{"formula": "LiGaC", "sg": "F-43m", "xc": "PBEsol+D3(BJ)", "average electron effective mass [m₀]": 0.29}
{"formula": "antifluorite Mg₂Ge", "sg": "No. 225", "xc": "DFT (LDA)", "arithmetic mean of the Voigt and Reuss shear moduli [GPa]": 45.72, "VRH Young's modulus [GPa]": 108.0, "elastic stiffness coefficient c11 [GPa]": 118.7, "elastic stiffness coefficient c12 [GPa]": 25.29, "elastic stiffness coefficient c44 [GPa]": 45.07, "ν_H": 0.181, "experiment": "shear modulus = 46.9 GPa (single crystal, isotropic average of measured single-crystal elastic constants), C11 = 118 GPa (single crystal, 298 K, adiabatic), C12 = 23 GPa (sound velocities), C44 = 46.5 GPa (sound velocities)"}